1. LiInGeO4(1 1 2) surface [P4122, no. 91]: HSE06, with the vacuum from r2SCAN+rVV10 ionisation potential at the HSE06 level 8.77 eV, electron affinity (EA) from the HSE06 hybrid functional 4.69 eV
2. NaLi3Cl4 [Pm-3m]: r²SCAN formation energy from the elements -2.05 eV per atom
3. Eu2PBr [R-3m, no. 166]: r2SCAN+rVV10 mean atomic volume 28.3 Å^3/atom; vs expt.: volume 30.39 Å³/atom (diffraction)
4. Rh14Cu6Sn9(0 0 1) surface [C2/m, no. 12]: r²SCAN (remark: on (001), nearest to Rh) EFS(CH4 dissociation, adjacent fragments, r²SCAN) 0.29 eV
5. LuPtSn(1 0 0) surface [F-43m, no. 216]: r2SCAN+rVV10 surface formation energy 1.58 J/m2
6. dielectric stack of 2.8 nm HfO2 over 0.4 nm SiO2 topped with WC and containing 1 capping-plane scandium and 1 oxygen-plane nitrogen atoms: our DFT code (LDA) VT 0.274 V, log10 of the gate leakage current density -6.58 A/cm², channel sheet density Ns 7.02 10¹²/cm², EWF 4.48 eV, separation work 5.50 J/m2
7. ZrTa6B14 [P6/m, no. 175], compare: mixture: LDA against the same mixture ΔE_LDA vs. competing-phase mixture 21 meV atom⁻¹
8. crystal of GaP grown at anion share 0.7 and a temperature of 600 °C, with zinc doping of 10^15.5 per cm³: VASP (PBEsol) base-10 logarithm of the hole concentration per cm³ 15.50, log10 of the solubility limit in cm⁻³ 19.57, supersaturation in energy terms -1.17 eV
9. Cs6LaSc(AsO4)4 [P2/m, no. 10]: r²SCAN mean atomic volume 19.1 Å^3/atom
10. Sc3InO(1 1 1) surface [Pm-3m, no. 221]: r²SCAN surface formation energy 1.26 J/m2
11. aluminum-doped 4H-SiC with a doping concentration of 10^20.1 cm⁻³, grown at 2200 °C and anion share 1: HSE06 defect energies in mass action base-10 logarithm of the hole concentration per cm³ 19.06, supersaturation in energy terms -0.189 eV
12. Li2PdO3 [C2/m]: r²SCAN bulk modulus B0 117 GPa
13. LaAcTh4 [P3m1, no. 156]: r2SCAN+rVV10 crystallographic density Dx 10.63 g/cc, E_coh per atom 5.53 eV per atom, DOS at EF 1.311 per eV per atom
14. RhPdSi2 [P21/c]: r²SCAN mean atomic volume 14.2 Å^3/atom
15. magnesium-doped CuGaO2 with a dopant concentration of 10^16.6 cm⁻³, grown at 880 °C with anion and copper shares of 1 and 1 respectively: our DFT code (r2SCAN) EA − EV 0.452 eV
16. LaBS3 [Pna21, no. 33]: an optimally tuned hybrid (PBE-based) tuned fraction of short-range exact exchange 30.4 %, spread Ω of the Wannier function used in the optimal tuning 2.47 Å²
17. Cd2OCl2 [P-3m1, no. 164]: r2SCAN+rVV10 formation energy from the elements -1.30 eV per atom
18. BaPd2 [Imma, no. 74]: r2SCAN+rVV10 formation energy from the elements -0.42 eV per atom
19. CsSbO3 [P-31c, no. 163]: HSE calculated lowest direct bandgap 4.25 eV
20. PtRhO2N [P21/c], (010) surface: r²SCAN surface formation energy 1.65 J/m2
21. SnSi4O(AsO4)6 [R-3, no. 148]: r²SCAN mean atomic volume 14.1 Å^3/atom
22. Pt2TlSb [P-6m2], (10-10) surface: r2SCAN+rVV10 surface formation energy 1.05 J/m2
23. GaAlS3 [P-3m1, no. 164]: HSE calculated energy band gap 2.82 eV
24. Pr2Co2Si2I [P-4m2, no. 115]: r²SCAN formation energy from the elements -0.87 eV per atom
25. BaCa2LaSi2(0 0 1) surface [P4/nmm, no. 129]: GGA-PBE surface formation energy 0.34 J/m2
26. Ru2VSi [Fm-3m, no. 225]: a learned potential, in random cells that it relaxed and DFT didn't E_ord (MLIP) 58 meV atom⁻¹
27. Nb3NiSi3 [Immm, no. 71]: GGA-PBEsol formation energy from the elements -0.72 eV per atom
28. CsPt2 [P6/mmm], (11-21) surface, another cut: GGA-PBE surface formation energy 0.64 J/m2
29. NdNi2SnSb [P4/nmm, no. 129]: r²SCAN (remark: 4f moments left out) net magnetic moment μ 0.00 μ_B/atom
30. Na4BaO3 [C2/m, no. 12]: GGA-PBEsol crystallographic density Dx 3.60 g/cc
31. LiAu3 [Pm-3m], (211) surface: GGA-PBE surface formation energy 0.87 J/m2
32. ThTcRuP2 [Pnma]: r²SCAN calculated energy band gap 0.00 eV